In4BiTe2 (space group I41/amd), (001) surface
functional: r²SCAN+rVV10
γ_surf: 0.4 J m⁻²

Ca3Al2Cr3O12 (space group Ia-3d)
functional: r²SCANh
mean atomic volume: 11 Å3/atom

ordered Mg3As1.5P0.5 (space group P-3m1, no. 164), temperature: 900, bands: hse06, carriers: electrons, doping: 19
functional: strained cells' stresses (r²SCAN+rVV10)
P-wave modulus M as provided to AMSET: 99 GPa

In6HfS8 (space group Fm-3m)
functional: r²SCAN+rVV10
spectral width of the transparent region above the lowest plasmon frequency: 0.00 eV
bandwidth of hyperbolic dispersion: 0.00 eV
CIELAB chroma C*_ab: 12
L* colour parameter: 64
a* value: 2
CIELAB b*: 12

Cd4SiAs4 (space group P2_1, no. 4)
functional: r²SCAN+rVV10
ρ: 5.87 g/cc
decomposition energy (negative if stable): 31 meV/atom
atomization energy per atom: 2.62 eV per atom

SrAuAl4 (131) (space group Cmcm, no. 63)
functional: DFT-r2SCAN
γ_surf: 0.9 J m⁻²

CuSbTeSe (space group Pnma, no. 62), temperature: 600, bands: hse06, carriers: holes, doping: 19
functional: strained cells' stresses (r²SCAN+rVV10)
P-wave modulus M as provided to AMSET: 73 GPa

YRhSi2 (space group Cmcm), (111) surface
functional: r²SCAN+rVV10
electron work function: 4.3 eV

CoIr2Sn3 (space group Amm2, no. 38)
functional: DFT-r2SCAN
shear modulus G: 73 GPa
E: 187 GPa

NaAlSn5 (space group P1, no. 1)
functional: r²SCAN+rVV10
shear modulus G: 22 GPa
E: 56 GPa

Cs2MnSnO4 (space group Pca2_1, no. 29)
functional: r²SCAN+U
compression modulus: 48 GPa

La3Sm9Sc7Ga9Al3SbO48 (space group R3, no. 146)
functional: DFT-r2SCAN
ρ: 5.98 g/cc

ZnAl3ZrN5 (space group R3m), temperature: 300
functional: Boltzmann equation in PET-MAD, on a structure that the potential relaxed and DFT didn't
average lattice thermal conductivity at 300 K from the Boltzmann transport equation with a machine-learned potential: 28.53 W/mK
lattice thermal conductivity along the most conductive direction at 300 K from the Boltzmann transport equation with a machine-learned potential: 37.42 W/mK
Boltzmann-transport lattice thermal conductivity κ_l along the poorest-conducting direction at 300 K from a machine-learned force field: 10.73 W/mK
ratio of κ_L along the most conductive direction to that along the least conductive at 300 K (Boltzmann transport, ML interatomic potential): 3.49
MLIP-BTE average κ_lat at 300 K with no isotope scattering: 29.18 W/mK
MLIP-BTE average phonon linewidth normalized by frequency at 300 K: 1.14 %

Sc3ZrN4 (space group Pm-3m, no. 221)
functional: G0W0@r²SCAN
remark: a lower bound
G0W0 hole lifetime at 2 eV: 32.9 fs
hole λ_inel (2 eV, G₀W₀): 14.5 nm

MgCuSb (001) (space group I-4c2, no. 120)
functional: r²SCAN+rVV10
remark: may be polar
γ_surf: 0.8 J m⁻²

Pd6ThO8 (space group Fm-3m, no. 225)
functional: SCAN
calculated lowest direct bandgap: 1.51 eV

LaNiGa2 (space group Cmcm, no. 63)
functional: DFT-r2SCAN
magnetization M: 0.0 Bohr magnetons per atom

stannite-type CZGeSe
functional: DFT-HSE06
calculated lowest direct bandgap: 0.88 eV
calculated band gap in the presence of spin-orbit coupling: 0.80 eV
ρ: 5.45 g/cc
decomposition energy (negative if stable): 7 meV/atom
lab value: density 5.54 g/cm³ (tetragonal stannite, calculated from X-ray cell); Cu2ZnGeSe4 (tetragonal): band gap 1.63 eV; Cu2ZnGeSe4 (I-4): band gap 1.38 eV (powder, diffuse reflectance)

Nb7Bi (space group Im-3m, no. 229), spin-orbit: if heavy
functional: derived from Eliashberg theory (on r²SCAN's linear response, with PBEsol's spin-orbit correction)
J_d (clean limit): 11 MA/cm²

ZrCoBi (space group F-43m, no. 216)
functional: DFT-HSE06
calculated band-gap energy: 1.3 eV

InSb3S6 (space group C2/m, no. 12)
functional: r²SCAN+rVV10
ΔE_f: -0.4 eV per atom

ZnAl2GeN4 (space group Pmn2_1, no. 31), temperature: 300, grain: 20
functional: Boltzmann equation in r²SCAN
lattice thermal conductivity (κ_xx + κ_yy + κ_zz)/3 at 300 K (r2SCAN, BTE): 70.55 W/mK
minimum over directions of the lattice thermal conductivity κ_l at 300 K from r2SCAN Boltzmann transport: 62.03 W/mK
lattice thermal conductivity anisotropy ratio κ_max/κ_min at 300 K (BTE, r2SCAN): 1.21
average phonon linewidth-to-frequency ratio at 300 K from the Boltzmann transport equation with r2SCAN: 0.44 %
wave-like tunneling fraction of the lattice thermal conductivity at 300 K from the Boltzmann transport equation with r2SCAN: 0.22 %
isotropically averaged lattice contribution to the thermal conductivity for a crystallite size of 20 nm at 300 K (DFT, r2SCAN): 7.3 W/mK

ZnGa2GeP4 (103) (space group I-42m, no. 121)
functional: DFT-r2SCAN
γ_surf: 1.0 J m⁻²

Ni3Sc12N12H2 (space group P2_1/m, no. 11)
functional: DFT-r2SCAN
shear modulus G: 143 GPa
E: 349 GPa